{"compound": "rhombohedral Mg5S2SeTe2", "space_group": "R3m, No. 160", "method": "GGA-PBEsol", "remark": "without LO-TO splitting", "ω_max(Γ) [1/cm]": 368}
{"compound": "tetragonal HfTiSb", "space_group": "P4/nmm, No. 129", "method": "PET-MAD-S 1.6 (machine-learned potential)", "B0 [GPa]": 112}
{"compound": "hexagonal Na2Be2SbAs", "space_group": "P-6m2, No. 187", "system": "1 + 1 superlattice", "method": "GGA-PBEsol", "V/N [Å³ per atom]": 20.6}
{"compound": "triclinic Li2ReBr2Cl4", "space_group": "P-1, No. 2", "method": "rVV10", "remark": "not the ground state", "magnetic moment per atom [μB/atom]": 0.33}
{"compound": "tetragonal MgLaSn2", "space_group": "P4/mmm, No. 123", "method": "HSE", "lowest q = 0 optical phonon frequency ν_opt (minus sign if imaginary) [1/cm]": 64.79}
{"compound": "cubic ordered InSb0.25As0.75", "space_group": "Pm-3m, No. 221", "method": "GGA-PBEsol", "mass per unit volume [g/cm^3]": 7.010, "mean NN distance [Å]": 2.879, "a-axis lattice constant [Å]": 5.758, "avg. distance from As to its 6 NNs [Å]": 2.879, "avg. distance from Sb to its 6 NNs [Å]": 2.879}
{"compound": "Cs3Ag2Cl2Br3", "space_group": "I4/mmm", "system": "+1% uniaxial strain along [110]", "method": "r²SCAN", "V/N [Å³ per atom]": 37.6}
{"compound": "tetragonal Ca2LaLu", "space_group": "P4mm, No. 99", "method": "HSE", "V/N [Å³ per atom]": 39.2}
{"compound": "rhombohedral CsK2Ag3Sb2", "space_group": "R-3m, No. 166", "method": "GGA-PBEsol", "remark": "doubtful", "average high-frequency dielectric constant": 9.070, "mean long-wavelength refractive index": 3.012}
{"compound": "Cs2AgBiCl6 double perovskite", "space_group": "Fm-3m", "system": "-0.8% biaxial strain in the (001) plane", "expt.": "unstrained Cs2AgBiCl6 (cubic double perovskite, Fm-3m): band gap 2.77 eV (powder, optical absorption)", "method": "r²SCAN", "calculated band gap Eg [eV]": 2.15}
{"compound": "orthorhombic ordered BaSe0.25Te0.75", "space_group": "Pmmm, No. 47", "system": "at 4.5 GPa", "method": "GGA-PBEsol", "lowest q = 0 optical phonon frequency ν_opt (minus sign if imaginary) [1/cm]": 36.70}
{"compound": "trigonal MgLaCu2Ge2", "space_group": "P-3m1, No. 164", "method": "HSE", "remark": "doubtful: it includes the strain energy of another functional's geometry", "E_form [eV/atom]": -0.54}